H6K2Pd [Fm-3m] / LDA (remark: doubtful) / hole mass (harmonic mean over directions): 2.220 m_e
Ga3Nb4 [P6/mmm] / LDA (remark: doubtful: it includes the strain energy of another functional's geometry) / formation energy: -0.28 eV/atom
FeHf3 [Cmcm], +2% biaxial strain in the (001) plane / PBEsol+DMFT / largest lasting moment of a d shell in the paramagnet: 0.242 μB / largest instantaneous moment of a d shell: 1.752 μB / mass enhancement of the quasiparticles: 1.123
CdPb2SnTe4 [Cccm], +1.6% uniaxial strain along [100] / r2SCAN / lattice constant a: 9.161 Å / lattice constant b: 12.75 Å / lattice constant c: 8.947 Å / density: 7.348 g/cm³ / mean distance to the nearest neighbour: 3.142 Å / shortest distance from Sn to its first shell of neighbours: 3.147 Å
Se8Zn9 [Fm-3m] / r2SCAN / density of states within about 0.4 eV of the Fermi level: 0.181 states/eV per atom
Cl6Cs2Np [Fm-3m] / PBEsol+U / largest spin moment on one atom: 3.316 μB
Ni2Te [Cmcm] / HSE06 (remark: doubtful: it includes the strain energy of another functional's geometry) / formation energy: -0.03 eV/atom
KO8Se2V [C2/m] / rMGGAC / computed band gap: 1.15 eV
Fe2Ni2PdPt2 [C2/m], -0.5% uniaxial strain along [001] / PBEsol / volume: 12.7 Å³/atom
hcp magnesium [P6_3/mmc], +3% biaxial strain in the (0001) plane / PET-OMat-S (machine-learned potential) / energy relative to the unstrained cell: 7.764 meV/atom / mean in-plane stress, positive in tension: 1.724 GPa
Hg4Mg2Te7Zn [R3m] / HSE06 / density: 6.317 g/cm³ / mean distance to the nearest neighbour: 2.789 Å / lattice constant a: 4.582 Å / lattice constant c: 78.47 Å / mean distance from the Zn site to its 4 nearest neighbours: 2.736 Å
ordered Sn0.75Si0.75Ge0.5C [Cm], +0.8% biaxial strain in the (001) plane / r2SCAN / longest distance from C to its first shell of neighbours: 2.387 Å / strain normal to the (001) plane: -0.292 %
Cu4Zn2SiGeS8 [C2] / r2SCAN / volume: 18.2 Å³/atom
BeCdSeTe [R3m] / r2SCAN / formation energy: -0.47 eV/atom
zinc molybdate (ZnMoO4) [Cmcm] / PBEsol / volume: 13.0 Å³/atom; vs measured: ZnMoO4 (P-1): volume = 14.27 Å³/atom (diffraction)
Cr7Ge [Pm-3], -1% biaxial strain in the (111) plane / PET-OMat-S (machine-learned potential) / energy relative to the unstrained cell: 2.643 meV/atom / mean in-plane stress, positive in tension: -3.619 GPa